compound, space group, system, functional, result, lab value
alpha-calcium difluoride, -, ε_biax = +0.5% in the (001) plane, DFT-PBEsol, average electron effective mass 0.54 m_e, -
α-PbO2-type SnO2, Pbcn, -, DFT-HSE06, theoretical VBM–CBM gap 2.99 eV, "SnO2 (Pbcn): band gap 3.74 eV (film, optical transmission)"